Computed values

TiTaNbC3 (P-3m1) by DFT (PBEsol) -> volume 10.6 Å³/atom
ordered Ge0.625Si0.375 (Pmm2) by GFN1-xTB (tight binding) -> volume 23.4 Å³/atom
CrMnNi2As2 (P-62m), under biaxial strain of +1% in the (0001) plane by DFT (PBEsol) -> volume 12.9 Å³/atom
ordered In0.5GaAl0.5S3 (R3) by DFT (PBE) -> volume 19.4 Å³/atom
MnBiTe3 (C2/m) by rev-vdW-DF2 -> volume 29.9 Å³/atom
Nb2Ta3C5 (C2/m) by DFT (PBE) -> volume 11.2 Å³/atom
ordered Ta0.4Nb0.6N (P-6m2) by DFT (r2SCAN) -> volume 10.8 Å³/atom
TiSiO4 (P-6m2), uniaxial strain ε = -0.5% along [11-20] by PET-OMat-S (machine-learned potential) -> volume 20.9 Å³/atom
ZrWNi (Imma), ISPIN = 1 by DFT (PBE) -> volume 16.5 Å³/atom
CrVO4-type PVO4 (Cmcm) by DFT (PBE) (remark: not the ground state) -> volume 11.1 Å³/atom; vs lab value: volume = 10.65 Å³/atom (diffraction)
ScCu2InO4 (C2/m), -1.5% biaxial strain in the (010) plane by SevenNet-l3i5 (machine-learned potential) -> volume 13.4 Å³/atom
YSc4N5 (R-3m) by DFT (r2SCAN) -> volume 12.0 Å³/atom
zinc-blende ZnS, under biaxial strain of +1% in the (001) plane by DFT (PBEsol) -> volume 19.4 Å³/atom; vs lab value: unstrained ZnS (F-43m): volume = 19.09 Å³/atom (diffraction)
Al2S3 (R-3c) by DFT (PBE) -> volume 17.6 Å³/atom
SiCO4 (C2), at a pressure of 7.5 GPa by PET-OMAD-S (machine-learned potential) -> volume 11.0 Å³/atom
Pt7NiGe3Si5 (Pm) by MACE-MPA-0 (machine-learned potential) -> volume 15.5 Å³/atom